At the GGA-PBEsol level, HfSiO4 (hafnium(IV) silicate) (Fmmm, orthorhombic) shows a volume per atom of 24 A^3/atom. Experiment gives HfSiO4 (I41/amd) a volume of 10.73 Å³/atom (diffraction). At the GGA-PBE level, CdMgS2 (P3m1, trigonal) shows a volume per atom of 25 A^3/atom. At the GGA-PBEsol level, ScSi2NbO8 (I-4m2, tetragonal) shows a volume per atom of 10 A^3/atom. At the PET-OMat-S (machine-learned potential) level, Mo2AgTe4 (Fd-3m, cubic) shows a volume per atom of 29 A^3/atom. At the GGA-PBEsol level, HgZnSSe (P3m1, trigonal) (+1.6% biaxial strain in the (0001) plane) shows a volume per atom of 24 A^3/atom. According to GGA-PBEsol, Bi2InGaO6 (R3, rhombohedral) has a volume per atom of 14 A^3/atom. According to AM05, HgMg3S2Se2 (Cmm2) has a volume per atom of 25 A^3/atom. According to PET-OMat-S+D3(BJ) (machine-learned potential), NaInTe2 (I4/mcm, tetragonal) has a volume per atom of 30 A^3/atom. Measurements on it find a volume of 31.53 Å³/atom (diffraction). At the GGA-PBEsol level, GdLaPd4 (F-43m, cubic) (+1% biaxial strain in the (001) plane) shows a volume per atom of 19 A^3/atom. At the r2SCAN meta-GGA level, KSrZrNbO6 (P4/nmm, tetragonal) (+1.5% biaxial strain in the (001) plane) shows a volume per atom of 14 A^3/atom. According to GGA-PBEsol, rocksalt barium monotelluride (Fm-3m, cubic) has a volume per atom of 42 A^3/atom. In the lab, BaTe (Fm-3m) shows a volume of 42.62 Å³/atom (diffraction). At the r2SCAN meta-GGA level, YTe (yttrium monotelluride) (P63/mmc, hexagonal) shows a volume per atom of 30 A^3/atom. Experimentally, YTe (Fm-3m) has a volume of 28.30 Å³/atom (diffraction). According to PBE+D3(BJ), W2TiMoSe8 (Pmm2, orthorhombic) has a volume per atom of 20 A^3/atom. At the GGA-PBEsol level, TaNO (C2/m, monoclinic) shows a volume per atom of 13 A^3/atom. Experimentally, it has a volume of 13.51 Å³/atom (diffraction). According to PET-OMAD-S (machine-learned potential), SnSi13 (R3) has a volume per atom of 21 A^3/atom. According to PET-OMat-S (machine-learned potential), MnFeNi2 (Pmmm) (remark: doubtful: it relaxed to a cell whose proportions differ from the given one's by over 8%) has a volume per atom of 12 A^3/atom.